DFT results

rev-vdW-DF2 run on cubic CoSe2 [Pa-3] finished: net spin moment = 0.03 μB per atom
revPBE run on orthorhombic KFeO2 [Pbca] finished: m_spin(Fe) = 3.27 μ_B [expt.: ordered moment 3.91 μB (for Fe, neutron powder diffraction)]
BLYP run on B1 CdO finished: longitudinal acoustic velocity (v_L) = 4.73 km s⁻¹, transverse speed of sound = 2.33 km s⁻¹, θ_D = 322 K [expt.: Debye temperature 255 K (NaCl type, 298 K, diffraction, X-ray Debye-Waller factors)]
r2SCAN0 run on trigonal Pb5Ge3O11 [P3] finished: isotropic shear modulus = 23.9 GPa, effective isotropic Young modulus Y = 59.1 GPa, orientation-averaged Poisson's ratio = 0.235, C11 = 70.7 GPa, C12 = 25.7 GPa, C13 = 14.5 GPa [expt.: shear modulus 23.91 GPa (trigonal, single crystal, 298 K, Hill average of single-crystal constants, adiabatic, resonance), Poisson's ratio 0.249 (trigonal, single crystal, 298 K, Hill average of single-crystal constants, adiabatic, ultrasonic pulse), C11 68 GPa (298 K, ultrasonic), C12 25.7 GPa (298 K, ultrasonic), C13 17.9 GPa (298 K, ultrasonic pulse superposition)]